DFT results

Li2AgPO4 [I-42m] / PET-MAD-S 1.6 (machine-learned potential) (remark: without LO-TO splitting) / highest phonon wavenumber at q = 0 (without LO–TO splitting) 968 cm-1
zinc-blende ZnS [F-43m], +1.5% shear strain between [110] and [001] / PBEsol (remark: without LO-TO splitting) / highest phonon wavenumber at q = 0 (without LO–TO splitting) 282 cm-1 [experimental value: unstrained ZnS (F-43m): highest zone-centre phonon = 278 cm⁻¹ (at 16 K, by Raman scattering)]
indium gallium zinc oxide [R3m] / r2SCAN (remark: without LO-TO splitting) / highest phonon wavenumber at q = 0 (without LO–TO splitting) 648 cm-1
aluminium oxide [R-3] / PBEsol (remark: without LO-TO splitting) / highest phonon wavenumber at q = 0 (without LO–TO splitting) 725 cm-1 [experimental value: Al2O3 (corundum, R-3c): highest zone-centre phonon = 751 cm⁻¹ (ceramic, Raman backscattering)]
LaAlCO [R-3m] / PBEsol (remark: without LO-TO splitting) / highest phonon wavenumber at q = 0 (without LO–TO splitting) 737 cm-1
CdSn2Se2Te [P3m1] / PET-OMAD-S (machine-learned potential) (remark: without LO-TO splitting) / highest phonon wavenumber at q = 0 (without LO–TO splitting) 141 cm-1
Co2RhNi3Mg6 [Immm], -2% isotropic strain within the (001) plane / PET-MAD-S 1.6 (machine-learned potential) (remark: without LO-TO splitting) / highest phonon wavenumber at q = 0 (without LO–TO splitting) 367 cm-1
CdSnGe2O6 [R3], with the lattice vectors of MgSnGe2O6 / r2SCAN+rVV10 (remark: without LO-TO splitting) / highest phonon wavenumber at q = 0 (without LO–TO splitting) 723 cm-1
CdHg5S2Se4 [P1], -0.5% biaxial strain in the (001) plane / PBEsol (remark: without LO-TO splitting) / highest phonon wavenumber at q = 0 (without LO–TO splitting) 267 cm-1
HfW2SiC4 [P3m1] / PBEsol (remark: without LO-TO splitting) / highest phonon wavenumber at q = 0 (without LO–TO splitting) 790 cm-1
Ti2Mo2C3 [C2/m] / r2SCAN (remark: without LO-TO splitting) / highest phonon wavenumber at q = 0 (without LO–TO splitting) 725 cm-1
La3AuGa2 [P4/mmm], -2.25% biaxial (001) strain at constant perpendicular cell length / PET-OMat-S (machine-learned potential) (remark: without LO-TO splitting) / highest phonon wavenumber at q = 0 (without LO–TO splitting) 141 cm-1
NiGa [Cmcm] / PBEsol (remark: without LO-TO splitting) / highest phonon wavenumber at q = 0 (without LO–TO splitting) 276 cm-1
CaScAu2Ga2 [P-3m1], at 2 GPa / PET-OMAD-S (machine-learned potential) (remark: without LO-TO splitting) / highest phonon wavenumber at q = 0 (without LO–TO splitting) 226 cm-1
CuAgCdSiS2Te2 [C2] / rev-vdW-DF2 (remark: without LO-TO splitting) / highest phonon wavenumber at q = 0 (without LO–TO splitting) 421 cm-1
C5Si3 [Amm2] / r2SCAN (remark: without LO-TO splitting) / highest phonon wavenumber at q = 0 (without LO–TO splitting) 978 cm-1
VSe2 [R3m] / r2SCAN+D3(BJ) (remark: without LO-TO splitting) / highest phonon wavenumber at q = 0 (without LO–TO splitting) 356 cm-1
SiS2 [Ibam], at 6 GPa / r2SCAN+D3(BJ) (remark: without LO-TO splitting) / highest phonon wavenumber at q = 0 (without LO–TO splitting) 652 cm-1 [experimental value: SiS2 (bulk chain structure of edge-sharing tetrahedra, Ibam) at ambient pressure: highest zone-centre phonon = 630 cm⁻¹ (Raman)]
InGaSe2 [P3m1], under +4.5% shear between [11-20] and [0001] / BEEF-vdW (remark: without LO-TO splitting) / highest phonon wavenumber at q = 0 (without LO–TO splitting) 253 cm-1
Ca4Ta2O9 [P63/m] / r2SCAN+D3(BJ)-ATM (remark: without LO-TO splitting) / highest phonon wavenumber at q = 0 (without LO–TO splitting) 827 cm-1
CaLaPdZn2 [Imm2], +2.4% biaxial (100) strain at constant perpendicular cell length / r2SCAN (remark: without LO-TO splitting) / highest phonon wavenumber at q = 0 (without LO–TO splitting) 203 cm-1
titanium(IV) sulfide [P42/mnm], at 6 GPa / PBEsol (remark: without LO-TO splitting) / highest phonon wavenumber at q = 0 (without LO–TO splitting) 438 cm-1
NiAs-type SnCu, +2% isotropic strain within the (0001) plane / rev-vdW-DF2 (remark: without LO-TO splitting) / highest phonon wavenumber at q = 0 (without LO–TO splitting) 229 cm-1
ScBiO3 [Cc] / PBEsol (remark: without LO-TO splitting) / highest phonon wavenumber at q = 0 (without LO–TO splitting) 655 cm-1
K3TaS4 [I-43m] / PBEsol (remark: without LO-TO splitting) / highest phonon wavenumber at q = 0 (without LO–TO splitting) 418 cm-1
In3GaSe2S2 [Cm], at 6 GPa / r2SCAN+D3(BJ) (remark: without LO-TO splitting) / highest phonon wavenumber at q = 0 (without LO–TO splitting) 311 cm-1
MgNiO2 [P4/mmm] / SOGGA (remark: doubtful; without LO-TO splitting) / highest phonon wavenumber at q = 0 (without LO–TO splitting) 544 cm-1
YAgO [P4/nmm], with the lattice vectors of LaAgO / HSE06 (remark: without LO-TO splitting) / highest phonon wavenumber at q = 0 (without LO–TO splitting) 462 cm-1
Rb2MoH4Br2 [I4/mmm] / r2SCAN (remark: without LO-TO splitting) / highest phonon wavenumber at q = 0 (without LO–TO splitting) 1656 cm-1
Nb4Mn [I4/m], +1% isotropic strain within the (001) plane / PET-MAD-S 1.6 (machine-learned potential) (remark: without LO-TO splitting) / highest phonon wavenumber at q = 0 (without LO–TO splitting) 241 cm-1
La2PtCu [Amm2], -3.6% biaxial strain in the (100) plane, other dimensions held / MACE-MPA-0 (machine-learned potential) (remark: without LO-TO splitting) / highest phonon wavenumber at q = 0 (without LO–TO splitting) 137 cm-1
YAlIn2N4 [P-42m] / PBEsol (remark: without LO-TO splitting) / highest phonon wavenumber at q = 0 (without LO–TO splitting) 635 cm-1